Calculated properties

orthorhombic Co2 Ni1 Pt1 Ti2 W2 (space group Cmmm, No. 65), +1% (001) biaxial strain; LAK; electronic DOS in a window of about ±0.2 eV centered on the Fermi energy 0.848 states/eV per atom
LiSbS2 (space group Pnma); HSE06+D3; crystal density 3.720 g/cc; mean NN distance 2.420 Å; lattice constant b 3.847 Å; unit cell dimension c 15.14 Å; mean distance between the lithium site and the 4 closest atoms 2.436 Å
tetragonal Co2 Ga2 Ir2 Ru1 Zn1 (space group P4mm, No. 99); optB88-vdW; electronic DOS in a window of about ±0.2 eV centered on the Fermi energy 0.575 states/eV per atom; electron spin polarization in an energy window around EF 11.95 %; largest atomic spin magnetic moment 1.501 μ_B
orthorhombic C2 Ge1 Si3 (space group C222, No. 21), external pressure of 9 GPa; AM05; electronic DOS in a window of about ±0.4 eV centered on the Fermi energy 0.114 states/eV per atom
tetragonal Al1 Pd2 Pt1 (space group P4/mmm, No. 123); PBEsol; θD from the mean sound velocity 338.9 K
Ge3NbO8 (space group Cmmm), on the lattice of Hf3NbO8; MGGAC; electronic DOS in a window of about ±0.4 eV centered on the Fermi energy 0.163 states/eV per atom
TiPtSi2 (space group Pmmm); r²SCAN; mean atomic volume 14 Å³/atom
Tl-2212 (Ba₂CaCu₂Tl₂O₈), [100] axis strained by +2.4%, remaining dimensions unchanged; PBEsol; electronic DOS in a window of about ±0.4 eV centered on the Fermi energy 0.153 states/eV per atom; strain energy per atom 3.645 meV atom⁻¹; axial stress under uniaxial loading (tensile positive) 3.768 GPa
CsSc5S8 (space group C2/m); PBEsol; formation energy from the elements -2.0 eV per atom
CaIrP (space group Pmc21); r²SCAN; crystal density 7.518 g/cc; mean NN distance 2.511 Å; unit cell dimension a 4.406 Å; lattice constant b 8.087 Å; unit cell dimension c 6.528 Å; mean distance between the iridium site and the 3 closest atoms 2.304 Å
PtCo5Al6 (space group Cmmm); r²SCAN (remark: doubtful); mean atomic volume 12 Å³/atom
rock-salt RbF (space group Fm-3m), +1% uniaxial strain along [001]; PBEsol; lowest zone-center optical phonon frequency (negative if imaginary) 136.1 cm^-1; ⟨ε∞⟩ 2.137; directionally averaged long-wavelength refractive index 1.462; birefringence Δn (ne − no) -0.002; vs experimental value: unstrained RbF (Fm-3m): electronic permittivity 1.93 (square of refractive index), refractive index 1.388 (at 2000 nm)
cubic silver(I) phosphate (Ag₃PO₄) (space group P4̄3m, No. 215); MS0; mean atomic volume 14 Å³/atom; vs experimental value: Ag3PO4 (P-43n): volume 13.68 Å³/atom (diffraction)
monoclinic Mo1 O4 Pt1 (space group P2/c, No. 13); PBEsol+DMFT; maximum long-time d-shell magnetic moment in the paramagnetic phase 0.287 μ_B; largest unscreened (instantaneous) d-shell local moment 1.655 μ_B; ratio of the quasiparticle effective mass to the band mass 1.208
BaCu2GaS4 (space group I-42m); SevenNet-0 (machine-learned potential); incompressibility 52 GPa
tetragonal In2 La4 O1 (space group I4/mmm, No. 139); LDA; theoretical E_gap 0.0 eV
HfTi4C4P (space group I4/mmm), on the lattice of HfZr4C4P; r²SCAN; mean NN distance 2.190 Å; mean distance between the titanium site and the 6 closest atoms 2.393 Å
tetragonal Cu2 Ge1 P1 Sc1 (space group I4mm, No. 107); HSE06 (remark: doubtful: it includes the strain energy of another functional's geometry); formation energy from the elements -0.5 eV per atom
HgCdSeTe (space group P3m1), +2.4% uniaxial strain along [1-100]; Stillinger-Weber (force field); strain energy per atom 2.995 meV atom⁻¹; axial stress under uniaxial loading (tensile positive) 1.305 GPa
Hf3CoNi2Si3 (space group P3m1); MACE-MPA-0 (machine-learned potential); lowest zone-center optical phonon frequency (negative if imaginary) 56.09 cm^-1
CdZn2SeTe2 (space group P3m1), +0.75% uniaxial strain along [11-20]; PBEsol; theoretical minimum direct energy gap 0.160 eV
monoclinic Ba1 Ga4 O8 Pb1 (space group Pm, No. 6); PBEsol; formation energy from the elements -2.0 eV per atom
Ba3CoV2O9 (space group P-3m1), on the lattice of Ba3CoNb2O9; PBEsol; total magnetic moment per atom 0.2 Bohr magnetons per atom
CrRuP (space group Pnma), +1.6% biaxial strain in the (001) plane; r²SCAN; mean atomic volume 14 Å³/atom
orthorhombic Pd1 V4 (space group Fmmm, No. 69); r²SCAN; mean atomic volume 14 Å³/atom
W2V2STe7 (space group P3m1), +2% biaxial strain in the (0001) plane; HSE06; theoretical E_gap 0.0 eV
tetragonal C2 Hf4 N3 W1 (space group I4mm, No. 107); PBEsol (remark: without LO-TO splitting); top zone-centre optical mode 703 cm^-1
α-YDS, +1% uniaxial deformation along [001]; B3PW91; theoretical minimum direct energy gap 6.986 eV
rhombohedral Ge1 Pt4 Te5 (space group R3̄m, No. 166), +1.2% (112̄0) biaxial strain; PET-OMat-S (machine-learned potential); strain energy per atom 2.421 meV atom⁻¹; avg. in-plane stress (+ = tension) 1.388 GPa
orthorhombic Cu3 Ni2 (space group Immm, No. 71); SCAN+rVV10; theoretical E_gap 0.0 eV
C6H9InF3NO (space group P21/c); r2SCAN+D3(BJ); formation energy from the elements -0.7 eV per atom
tetragonal As1 Cs1 K2 O4 (space group I4̄2m, No. 121), [110] axis strained by +1%, remaining dimensions unchanged; r²SCAN; average electron effective mass 0.44 m₀